First-principles data

## Mg1 O2 Zn1 in No. 8
PBEsol results
calculated band gap: 1.9 eV
expt.: Mg0.5Zn0.5O (alloy): band gap 4.5 eV (film, metastable solid solution)

## D023 ZrAl3 in No. 139, +3% biaxial strain in the (001) plane
r2SCAN results
(001) out-of-plane strain: -1.340 %

## As1 Ba1 P1 Sr2 in No. 99
PBE results
remark: without LO-TO splitting
top zone-centre optical mode: 247 cm⁻¹

## Mn2SeTe in R-3m, +3.6% shear strain between [11-20] and [1-100]
PBE results
magnetization M: 0.0 μB per atom

## Al1 O6 Pb2 Ta1 in No. 123
PBE0@PBE results
calculated E_g (direct): 3.527 eV

## O2 Ti1 in No. 62
PBE results
hole effective mass (harmonic mean over directions): 2.780 m_0
expt.: O2 Ti1 (anatase, I41/amd): hole mass 0.8 m_e (298 K)

## O6 Pb2 Ti1 Zr1 in No. 25
PBE results
mean atomic volume: 14 Å³ per atom

## rhombohedral perovskite KNbO3
PBEsol results
density: 4.654 g cm⁻³
average nearest-neighbor distance: 2.070 Å
lattice parameter a: 5.658 Å
c lattice constant: 6.949 Å
K-site bond length averaged over the 6 nearest neighbours: 2.791 Å
expt.: KNbO3 (orthorhombic, Amm2): density 4.621 g/cm³ (single crystal)

## Al2 As1 Bi1 in No. 115
r2SCAN results
mean atomic volume: 27 Å³ per atom

## Ba3 Nb2 O9 Sr1 in No. 164
PBEsol results
mean atomic volume: 15 Å³ per atom
expt.: Ba3 Nb2 O9 Sr1 (P63/mmc): volume 16.33 Å³/atom (diffraction)

## Bi1 O4 V1 in No. 65
SevenNet-l3i5 (machine-learned potential) results
G_VRH: 62.93 GPa
E_Hill: 165.5 GPa

## Nb2 S8 V1 W1 in No. 156
PBE+D3(BJ) results
formation enthalpy: -1.1 eV per atom

## Ge4 Sc1 V1 in No. 22, +0.5% biaxial strain in the (010) plane
PBE results
d_max from V to its first coordination shell: 2.947 Å
(010) out-of-plane strain: -0.165 %

## Co7 Si6 Ti4 in No. 229
MACE-MPA-0 (machine-learned potential) results
remark: without LO-TO splitting
top zone-centre optical mode: 415 cm⁻¹

## La1 Y1 in No. 166, at 4 GPa
LDA results
mean atomic volume: 28 Å³ per atom

## Al1 As3 B2 in No. 164
PBE+D3(BJ) results
formation enthalpy: 0.2 eV per atom

## hexagonal Lu2O3, +1.5% biaxial strain in the (0001) plane
PBE+D3 results
remark: without LO-TO splitting
top zone-centre optical mode: 505 cm⁻¹
expt.: unstrained Lu2O3 (Ia-3): highest zone-centre phonon 612 cm⁻¹ (Raman)

## Nb1 Pt1 Si1 in No. 216
MACE-MPA-0 (machine-learned potential) results
remark: without LO-TO splitting
top zone-centre optical mode: 240 cm⁻¹

## Hf1 Mg1 O6 Pb1 Ti1 in No. 216
PBEsol results
remark: doubtful
hole effective mass (harmonic mean over directions): 1.630 m_0

## ZrTi3Si3Ge in Pm, -0.75% biaxial strain in the (001) plane
PBE results
DOS within ~0.2 eV of E_F: 0.311 states/eV per atom
strain-induced change in total energy: 1.520 meV per atom
mean in-plane stress σ_∥ (positive = tensile): -1.945 GPa

## Nb2CAs MAX phase
r2SCAN results
lattice parameter a: 3.344 Å
c lattice constant: 11.87 Å
density: 7.879 g cm⁻³
average nearest-neighbor distance: 2.342 Å
smallest first-neighbour distance of arsenic: 2.674 Å
d_max from As to its first coordination shell: 2.674 Å
expt.: a = 3.31, c = 11.9 Å (MAX phase), density 8.05 g/cm³

## Cu1 Ga1 O1 Se1 in No. 156
PBEsol results
remark: doubtful
Fermi velocity averaged over the Fermi surface: 3.290 10⁵ m/s

## Ge2 Si1 in No. 31
GFN1-xTB (tight binding) results
bulk elastic modulus: 74 GPa

## Ag2 Co1 Cu1 in No. 123
PBEsol results
mean atomic volume: 14 Å³ per atom